Sc2HfNiCu2Al3 [Amm2], (010) surface, 17.9 Å film / DFT-r2SCAN / surface energy 1.9 J/m²
Al<sub>2</sub>SiSe [I-42d], (110) surface, 4.0 Å film / DFT-r2SCAN / surface energy 0.6 J/m²
MgPb<sub>7</sub>Se<sub>7</sub>S [Cm] / DFT-PBEsol / formation energy -0.6 eV per atom
Zr<sub>3</sub>N<sub>4</sub> [R-3m] / DFT-HSE06 / formation energy -1.6 eV per atom
LaNbO4 [I41/a] / optB88-vdW / formation energy -3.6 eV per atom
RuIr3Co [C2/m] / DFT-PBEsol / longitudinal speed of sound in a polycrystal 5.496 km/s / transverse speed of sound in a polycrystal 2.986 km/s / elastic Debye temperature 419.0 K
CoCu<sub>2</sub>Al<sub>4</sub> [R-3m], (11-20) surface, 6.9 Å film / DFT (LDA) (remark: doubtful: it includes the strain energy of another functional's geometry) / surface energy 1.6 J/m²
tetragonal WO<sub>3</sub> [P4/ncc] / DFT-PBEsol / lattice constant a 5.249 Å / lattice constant c 7.871 Å; vs expt.: a = 5.288, c = 7.863 Å (diffraction)
InGaSe<sub>2</sub> [C2/m], ultrathin sheet, 2 layers / r2SCAN+D4 / ionization energy 5.8 eV
Y<sub>5</sub>CS<sub>5</sub> [C2/m], (100) surface, 11.5 Å film / DFT-HSE06 / work function 3.1 eV
Nb<sub>3</sub>Si<sub>2</sub> [P4/mbm], point defect Pb<sub>Nb</sub> (6-fold site), 1 in 18 / DFT-PBEsol / substitution energy 4.4 eV
Sc<sub>2</sub>MnRh<sub>3</sub> [P-3m1] / DFT-PBEsol / formation energy -0.7 eV per atom